{"formula": "Pt-Co-Al compound Pt2CoAl4", "sg": "P4/mmm, #123", "xc": "MS1", "electronic density of states near the Fermi level (within about 0.2 eV) [states/eV per atom]": 0.261, "spin polarization ratio near the Fermi energy [%]": 21.00, "max. atomic spin moment m_s [μB]": 1.458}
{"formula": "AlIn4As3Sb2", "sg": "Imm2, #44", "xc": "r2SCAN", "unit-cell parameter a [Å]": 4.382, "cell length b [Å]": 4.401, "unit-cell parameter c [Å]": 30.96, "crystal density [g/cm^3]": 5.309, "mean NN distance [Å]": 2.661}
{"formula": "BaP2O4H4", "sg": "Ccce, #68", "case": "uniaxial strain ∥ [001]: -1%", "xc": "r²SCAN+D3(BJ)", "volume per atom [Å3/atom]": 12.9, "lab value": "unstrained BaP2O4H4 (Ccce): volume = 13.64 Å³/atom (296 K, diffraction)"}
{"formula": "Rb2Sb2SSe3", "sg": "P1, #1", "xc": "r2SCAN", "B_0 [GPa]": 14}
{"formula": "Zr-Os-Ru compound Zr8OsRu", "sg": "P-1, #2", "case": "uniaxial strain ∥ [001]: -1.6%", "xc": "PBEsol", "volume per atom [Å3/atom]": 19.9}
{"formula": "hexagonal zirconium monoxide", "sg": "P-62m, #189", "case": "(0001)-plane biaxial strain: +1.5%, cell clamped out of plane", "xc": "r2SCAN", "remark": "doubtful", "ΔE vs. the undeformed cell [meV/atom]": 7.966}
{"formula": "Mg2TeCl2", "sg": "P-3m1, #164", "xc": "r²SCAN+D3(BJ)", "volume per atom [Å3/atom]": 23.8}
{"formula": "V-Fe-Pd compound VFe2Pd6", "sg": "Fmmm, #69", "case": "uniaxial strain ∥ [001]: -1%", "xc": "r2SCAN", "remark": "doubtful", "electronic density of states near the Fermi level (within about 0.2 eV) [states/eV per atom]": 0.658, "spin polarization ratio near the Fermi energy [%]": -51.21, "max. atomic spin moment m_s [μB]": 3.371, "ΔE vs. the undeformed cell [meV/atom]": 0.568, "uniaxial stress (tension positive) [GPa]": -1.077}
{"formula": "CuPN2", "sg": "I-42d, #122", "xc": "PBEsol", "conduction-band effective mass [m_0]": 0.42}
{"formula": "CeCuHf2N4", "sg": "Cmcm", "case": "+0.8% biaxial strain in the (001) plane", "xc": "PBEsol", "volume per atom [Å3/atom]": 12.1}
{"formula": "manganese cobalt aluminum silicide (Mn2Co4AlSi)", "sg": "R-3m, #166", "xc": "r2SCAN", "calculated E_g [eV]": 0.00}
{"formula": "Ga3In3PAs5", "sg": "R3, #146", "case": "uniaxial strain ∥ [0001]: +0.5%", "xc": "r²SCAN0", "calculated E_g [eV]": 1.39}